{"compound": "Fe3ZnGe2", "space_group": "P6/mmm", "method": "PET-OMat-S (machine-learned potential)", "lowest optical phonon at the zone centre (negative if imaginary) [cm⁻¹]": 36.68}
{"compound": "WMnFeGa", "space_group": "F-43m", "method": "PBEsol", "bulk modulus [GPa]": 272}
{"compound": "ordered In0.25Sc0.75N", "space_group": "R3m", "system": "+3.6% biaxial strain in (0001), no Poisson relaxation", "method": "r2SCAN", "mean distance to the nearest neighbour [Å]": 2.143, "shortest distance from N to its first shell of neighbours [Å]": 2.117, "longest distance from N to its first shell of neighbours [Å]": 2.217}
{"compound": "SiP", "space_group": "Pnnm", "system": "at 8 GPa", "method": "LDA", "computed band gap [eV]": 0.00, "experimental value": "SiP (Cmc21) at ambient pressure: band gap 1.71 eV"}
{"compound": "Nb5Te2", "space_group": "I4/mmm", "method": "rVV10", "density of states within about 0.2 eV of the Fermi level [states/eV per atom]": 0.951, "shear modulus (Hill average) [GPa]": 23.44, "Young's modulus (Hill average) [GPa]": 63.37, "elastic constant C11 [GPa]": 164.2, "elastic constant C12 [GPa]": 72.77, "elastic constant C13 [GPa]": 38.95}
{"compound": "V3Co2", "space_group": "C2/c", "method": "HSE06", "density of states within about 0.4 eV of the Fermi level [states/eV per atom]": 0.563}
{"compound": "LaPtPd2Ga2", "space_group": "Cmmm", "method": "HSE06", "computed band gap [eV]": 0.00}
{"compound": "MoMnIrGe", "space_group": "F-43m", "method": "PBEsol", "remark": "doubtful", "net magnetic moment [μB per atom]": 0.53}